DFT results

* B2SeS (space group Cm): rev-vdW-DF2 cell volume per atom 15.0 Å³/atom
* monoclinic ordered Ga<sub>1.5</sub>Al<sub>0.5</sub>O<sub>3</sub> (space group Cm): DFT (r2SCAN) cell volume per atom 10.2 Å³/atom
* monoclinic Cd<sub>3</sub>(OH)<sub>6</sub>·2H<sub>2</sub>O (space group P2/m): r²SCAN+rVV10 cell volume per atom 9.2 Å³/atom
* monoclinic Re<sub>2</sub>PI<sub>3</sub> (space group P2<sub>1</sub>): r²SCAN+rVV10 cell volume per atom 32.7 Å³/atom
* tetragonal Ba<sub>2</sub>Na (space group I4/mmm): DFT-PBE cell volume per atom 56.4 Å³/atom
* Sc2O2Se (space group I4/mmm): r²SCAN+rVV10 cell volume per atom 14.6 Å³/atom
* orthorhombic Ir<sub>2</sub>W (space group Cmcm): DFT (r2SCAN) cell volume per atom 14.6 Å³/atom
* PdAsTe (space group P213): DFT (r2SCAN) cell volume per atom 21.5 Å³/atom
* Na2TaNbO6 (space group R3): DFT (r2SCAN) cell volume per atom 11.9 Å³/atom
* tetragonal PtIrMgSi<sub>2</sub> (space group P4/nmm): DFT-PBEsol cell volume per atom 15.9 Å³/atom
* orthorhombic TiAsTe (space group Immm): DFT (r2SCAN) cell volume per atom 20.3 Å³/atom; vs experiment: volume = 20.00 Å³/atom (153 K, diffraction)
* tetragonal CuTi<sub>5</sub>Sb<sub>2</sub> (space group I4/mcm): DFT (r2SCAN) cell volume per atom 17.3 Å³/atom
* orthorhombic Hf<sub>2</sub>CeO<sub>6</sub> (space group Pmmn): r²SCAN+rVV10 cell volume per atom 11.7 Å³/atom
* chalcopyrite AgAlS2 (space group I-42d): DFT (r2SCAN) cell volume per atom 21.2 Å³/atom; vs experiment: volume = 20.80 Å³/atom (diffraction)
* monoclinic Cd<sub>2</sub>SrBr<sub>6</sub> (space group C2/m): rev-vdW-DF2 cell volume per atom 31.4 Å³/atom
* tetragonal IrLaSi<sub>3</sub> (space group I4mm): DFT (r2SCAN) cell volume per atom 18.1 Å³/atom; vs experiment: volume = 17.99 Å³/atom (diffraction)
* trigonal Bi<sub>5</sub>Mg<sub>6</sub>Ba<sub>3</sub>Sb (space group P31m): hybrid DFT (HSE06) cell volume per atom 33.9 Å³/atom
* IrPt3Al4H (space group R3), no spin: DFT (r2SCAN) cell volume per atom 13.2 Å³/atom
* SrAgSb (space group P4/nmm): r²SCAN+rVV10 cell volume per atom 27.8 Å³/atom; vs experiment: SrAgSb (P63/mmc): volume = 27.93 Å³/atom (diffraction)
* monoclinic SnSi<sub>2</sub>O<sub>6</sub> (space group C2): DFT (r2SCAN) cell volume per atom 14.0 Å³/atom
* cubic SnLa<sub>3</sub>B (space group Pm-3m): r²SCAN+rVV10 cell volume per atom 29.8 Å³/atom
* ZnB2O4 (space group Pc): DFT (r2SCAN) cell volume per atom 8.4 Å³/atom
* tetragonal La<sub>2</sub>Sb<sub>3</sub>Te (space group P-4m2): r²SCAN+rVV10 cell volume per atom 31.0 Å³/atom
* Ni21Sn2B6 (space group Fm-3m): DFT (r2SCAN) cell volume per atom 9.9 Å³/atom
* Cs2BiF5 (space group Cmcm): DFT (r2SCAN) cell volume per atom 21.9 Å³/atom
* Lu4Pd3 (space group P-3): DFT (r2SCAN) cell volume per atom 22.4 Å³/atom
* orthorhombic BeSiAs<sub>2</sub> (space group Pmc2<sub>1</sub>): r²SCANh cell volume per atom 18.8 Å³/atom
* rhombohedral GaTh<sub>2</sub>As (space group R-3m): DFT (r2SCAN) cell volume per atom 28.0 Å³/atom
* ThAu2Sn (space group Fm-3m): DFT-PBE cell volume per atom 23.4 Å³/atom
* trigonal GaTlF<sub>6</sub> (space group P312): optB86b-vdW cell volume per atom 13.3 Å³/atom
* orthorhombic ScCaGe<sub>2</sub> (space group Pmmn): DFT-PBEsol cell volume per atom 21.0 Å³/atom
* monoclinic CsSi<sub>2</sub>N<sub>4</sub>H<sub>3</sub> (space group P2<sub>1</sub>): r²SCAN+rVV10 cell volume per atom 11.7 Å³/atom